DFT results

We ran r²SCAN on In2IrMg6 [Immm] and found that its DOS at E_F with SOC is 0.38 per eV per atom.

When Ti6BSe2 [P-62m] is calculated with r²SCAN, the real relative permittivity (n² − k²) at 633 nm is 0.09 and the ε_2 at 633 nm is 26.

When Pt2CoV2 [C2/m] is calculated with r²SCAN, the ΔE_f is -0.43 eV atom⁻¹.

We ran r²SCAN+rVV10 on Y2Cs2SeS3 [P3m1] and found that its hull distance is 3 meV/atom, its energy of cohesion is 4.92 eV atom⁻¹ and its density is 4.37 g/cm3.

When In2Ir3V [P4/mmm] is calculated with r²SCAN, the avg. Bader charge (V) is 1.34 e, the avg. Bader charge (Ir) is -0.98 e and the avg. Bader charge (In) is 0.80 e.

We ran r²SCAN on Mg6InGa2 [Immm] and found that its avg. Bader charge (Mg) is 1.35 e, its avg. Bader charge (In) is -2.91 e and its avg. Bader charge (Ga) is -2.59 e.

When GdYb2VO6 [C2/m] is calculated with r²SCAN+U, the local magnetic moment on Gd is 6.81 μ_B, the local magnetic moment on Yb is -0.53 μ_B and the local magnetic moment on V is 0.89 μ_B.

We ran r²SCAN on MgBaSi [P4/nmm] and found that its mean atomic volume is 28.4 Å³/atom. Experimentally, it has a volume of 27.88 Å³/atom (diffraction).

When Ba3IrPt [R-3m] is calculated with r²SCAN+rVV10, the magnetization is 0.033 T and the degree of spin polarisation at the Fermi energy is -32 %.

When PdIr3Sc4 [P4/mmm] is calculated with r²SCAN, the free-carrier plasma frequency is 4.83 eV, the rms electron group velocity at E_F is 5.96 ×10⁵ m/s, the resistivity–mean free path product (ρλ) is 14.1 ×10⁻¹⁶ Ω m², the smallest intraband plasma frequency is 4.10 eV, the ω_p,max is 6.02 eV and the ρ_0λ along the best axis is 8.98 ×10⁻¹⁶ Ω m².

When Sn2RhSr2 [C2/m] is calculated with r²SCAN, the imaginary part of the dielectric constant due to interband transitions at 3 eV is 6.8 and the imaginary part of the dielectric constant due to interband transitions at 5 eV is 5.1.

When Al2La4Ca [R-3m] is calculated with r²SCAN, the magnitude of the Al quadrupole coupling constant is 0.566 MHz and the highest zero-field quadrupole resonance frequency of the Al nuclei is 0.170 MHz.

When AgKFr2F6 [Fm-3m] is calculated with r²SCAN, the mean atomic volume is 20.1 Å³/atom.

When In3TeSe3 [R-3] is calculated with r²SCAN+rVV10, the imaginary part of the dielectric constant due to interband transitions at 3 eV is 8.6 and the imaginary part of the dielectric constant due to interband transitions at 5 eV is 7.1.

When Ga3Ti [I4/mmm] is calculated with r²SCAN, the B_0 is 112 GPa.

When C10H10N4O2 [C2/c] is calculated with r²SCAN+rVV10, the hull distance is 230 meV/atom, the energy of cohesion is 4.98 eV atom⁻¹ and the density is 1.58 g/cm3.

When Sn4Cu2Y3 [C2/m] is calculated with r²SCAN, the bare Drude plasma energy is 3.10 eV, the lowest of the three principal unscreened plasma energies is 2.42 eV, the lowest plasmon energy ħω_pl is 13.55 eV, the solar absorptivity of the opaque material is 48 %, the T_vis of a 10 nm film is 26 % and the spectral extent of optical hyperbolicity is 0.00 eV.

We ran r²SCAN on K2Cr2O7 [C2/c] and found that its bulk modulus divided by modulus of rigidity is 2.16, its longitudinal elastic wave velocity (v_l) is 3.75 km s⁻¹, its transverse elastic wave velocity v_t is 2.01 km s⁻¹, its mean sound velocity v_m is 2.24 km s⁻¹, its T_D is 264 K and its minimum lattice thermal conductivity κ_min is 0.68 W/mK.

When ThTiPt4Al2 [R-3m] is calculated with r²SCAN, the magnitude of the Ti quadrupole coupling constant is 12.7 MHz, the highest zero-field quadrupole resonance frequency of the Ti nuclei is 2.73 MHz, the V_zz at the Al nucleus is 1.29 ×10²¹ V/m², the quadrupole asymmetry parameter for aluminum is 0.00, the magnitude of the Al quadrupole coupling constant is 4.58 MHz and the highest zero-field quadrupole resonance frequency of the Al nuclei is 1.37 MHz.

We ran r²SCAN on GaNi3Y4 [Pmm2] and found that its B_0 is 76 GPa.

We ran r²SCAN with spin–orbit coupling on C14H20ClIrN2S [P-1] and found that its E_g (r2SCAN+SOC) is 2.05 eV.

When Pt3La5 [P63/mcm] is calculated with r²SCAN, the absorption cross section per unit volume of a small sphere in water from 400 to 700 nm is 26 μm²/μm³ and the absorption cross section per unit volume of a small sphere in water from 700 to 1350 nm is 3.8 μm²/μm³.

When LiLaPH [P4/nmm] is calculated with r²SCAN, the m* of holes parallel to the (001) plane is 2.7 m_0 and the m*_h,∥c is 0.31 m_0.

When C8H9CuF8N4Sb [P4/nmm] is calculated with r²SCAN+rVV10, the average Bader volume of Cu is 9.3 Å³, the average Bader volume of Sb is 8.2 Å³, the average Bader volume of C is 9.5 Å³, the average Bader volume of N is 13.0 Å³, the average Bader volume of H is 4.3 Å³ and the average Bader volume of F is 16.0 Å³.